SG4 run on SbAl3P4 (P3m1) (remark: without LO-TO splitting) finished: top optical phonon = 447 cm⁻¹
vdW-DF3-opt2 run on BiTeF (P3m1) finished: lowest optical phonon at the zone centre (negative if imaginary) = 82.17 cm⁻¹
LDA run on Al2S2Te (I4_1md) finished: static permittivity = 9
r²SCAN+SOC run on TaSnS3Se (P3m1) finished: density of states within about 0.2 eV of the Fermi level = 0.348 states/eV per atom
sX-LDA run on cinnabar (mercury sulfide) finished: computed smallest direct gap = 2.025 eV [observed: band gap 2.1 eV (red HgS)]
HSE06 run on rutile germanium dioxide (P4_2/mnm), +1.5% shear, axes [001] and [100] finished: computed smallest direct gap = 3.848 eV, energy relative to the unstrained cell = 1.030 meV/atom, shear stress = 2.378 GPa [observed: unstrained GeO2 (rutile, P42/mnm): band gap 4.68 eV (10 K, optical absorption)]
PET-OMAD-S (machine-learned potential) run on Sc5SbBi4 (Immm) finished: shear modulus (Hill average) = 35.16 GPa, Young's modulus (Hill average) = 88.72 GPa, Poisson's ratio (Hill average) = 0.262, longitudinal speed of sound in a polycrystal = 3.781 km/s, transverse speed of sound in a polycrystal = 2.148 km/s, elastic Debye temperature = 240.7 K
PBEsol run on ZnZr5 (P-62m), +2.25% shear, axes [1-100] and [11-20] finished: lowest optical phonon at the zone centre (negative if imaginary) = 66.33 cm⁻¹